DFT results

With r2SCAN meta-GGA, we obtain for RuPSe [P2_1/c] a theoretical band gap of 0.33 eV. Calculations on D019 Co3Mo [P6_3/mmc] with PBEsol+SOC yield a density of states within about 0.4 eV of the Fermi level of 0.963 states/eV per atom, a largest spin moment on one atom of 0.369 μB and a largest orbital moment on one atom, in size of 0.013 μB. Calculations on Sc2KRbS4 [P-6m2] with PET-OMAD-S (machine-learned potential) (remark: without LO-TO splitting) yield a highest zone-center phonon frequency of 366 cm-1. With PBEsol+D3(BJ), we obtain for rock salt SrO a volume of 16.5 Å³/atom. In the lab, it shows a volume of 14.99 Å³/atom (diffraction). With DFT (PBEsol), we obtain for Mo3Si4 [I4/mmm] a volume of 13.6 Å³/atom. With SevenNet-0 (machine-learned potential), we obtain for Ca2Nb2O7 [Cmc21] (on the lattice of Sr2Nb2O7) (remark: without LO-TO splitting) a highest zone-center phonon frequency of 866 cm-1. With r2SCAN+rVV10, we obtain for Cu4Au [I4/m] a density of states within about 0.2 eV of the Fermi level of 0.282 states/eV per atom. With HLE17, we obtain for PtSBr2 [P2_1/m] ((100) biaxial strain, ε = +2%) a theoretical smallest direct gap of 1.631 eV. With PET-OMat-S (machine-learned potential), we obtain for MgCaSrSe3 [C2/c] a volume of 26.3 Å³/atom. Calculations on Sr3SiO5 [P-43m] with AM05 (remark: doubtful: it includes the strain energy of another functional's geometry) yield a formation energy of -2.96 eV/atom. Calculations on MoSi2-type Au2Al [I4/mmm] with r2SCAN+D3(BJ)-ATM yield a density of states within about 0.2 eV of the Fermi level of 0.223 states/eV per atom and a mean Fermi velocity of 12.27 10⁵ m/s. Calculations on ScGe2 [Cmcm] ((001) biaxial strain, ε = -1%) with HSE06 hybrid DFT yield a lowest optical phonon at the zone centre (negative if imaginary) of 89.36 cm⁻¹. With r2SCAN meta-GGA, we obtain for In3AlAs2P2 [Cmm2] a formation energy of -0.45 eV/atom. Calculations on 2H delafossite CuYO2 (under uniaxial strain of +0.8% in the [0001] direction) with DFT (PBEsol) yield a volume of 15.1 Å³/atom. With PET-MAD-S 1.6 (machine-learned potential), we obtain for ZnCd2MgSe4 [Pm] (at a pressure of 0.5 GPa) a volume of 26.4 Å³/atom. With DD-RSH-CAM, we obtain for Ti2HfSiC4 [P3m1] ((0001) biaxial strain, ε = +0.8%) a theoretical smallest direct gap of 1.475 eV. With WC, we obtain for WScMg2S3O3 [P1] (remark: doubtful: a missing or small moment may come from starting with too little spin, or none) a density of states within about 0.2 eV of the Fermi level of 0.338 states/eV per atom. Calculations on ZrTi3Si4 [Cm] (+2% uniaxial strain along [100]) with vdW-DF-cx yield a density of states within about 0.2 eV of the Fermi level of 0.381 states/eV per atom, an energy relative to the unstrained cell of 2.913 meV/atom and a uniaxial stress, positive in tension of 3.113 GPa. With HSE06 hybrid DFT, we obtain for CoMnF6 [R-3] (remark: not the ground state) a mean electron effective mass of 2.16 m_e. Calculations on AlB2-type HfB2 (under uniaxial strain of +1.5% in the [11-20] direction) with rev-vdW-DF2 yield a lowest optical phonon at the zone centre (negative if imaginary) of 437.4 cm⁻¹. Calculations on SrCa5O6 [C2/m] with HSE06 hybrid DFT yield a theoretical band gap of 5.19 eV. Calculations on SnGeO4 [I-4m2] ((001) biaxial strain, ε = -1%) with SCAN+rVV10 yield an energy relative to the unstrained cell of 2.517 meV/atom and a mean in-plane stress, positive in tension of -2.794 GPa. With PET-OMAD-S (machine-learned potential), we obtain for AlNb2Zr [P4/mmm] a formation energy of -0.07 eV/atom. With r2SCAN+SOC, we obtain for GaV6Ti [Amm2] a volume of 13.8 Å³/atom.